cubic BaSrCaMoO<sub>6</sub> (F-43m, cubic)
functional: HSE06
volume: 14 Å³/atom

Sn2ZrF8 (C2/m)
functional: rVV10
volume: 17 Å³/atom

BaSrCuGe (R3m)
functional: optB88-vdW
volume: 35 Å³/atom

delafossite LaCuO<sub>2</sub> (R-3m, rhombohedral)
functional: PBEsol
volume: 18 Å³/atom
experiment: volume 18.10 Å³/atom (diffraction)

Ga5PAsSb3 (R3m), -1.6% biaxial strain in the (10-10) plane
functional: HSE06
volume: 25 Å³/atom

InGa3PSb3 (Pmm2)
functional: PBEsol
volume: 28 Å³/atom

hexagonal PdTe, under biaxial strain of +2.4% in the (10-10) plane
functional: PBEsol
volume: 21 Å³/atom
experiment: unstrained PdTe (P63/mmc): volume 21.17 Å³/atom (diffraction)

tetragonal ZnNiP (P4/nmm, tetragonal)
functional: PBEsol
volume: 13 Å³/atom

CaLiAl (P-62m)
functional: LDA
volume: 24 Å³/atom

GaAl3BAs5 (R3m), +0.75% biaxial strain in the (0001) plane
functional: HSE06
volume: 21 Å³/atom

rhombohedral Mg<sub>2</sub>Pd<sub>3</sub>Si (R-3m, rhombohedral)
functional: SG4
volume: 16 Å³/atom

tetragonal CuPS<sub>3</sub> (P4<sub>2</sub>/mnm, tetragonal), pressure: 2 GPa
functional: PBEsol
volume: 19 Å³/atom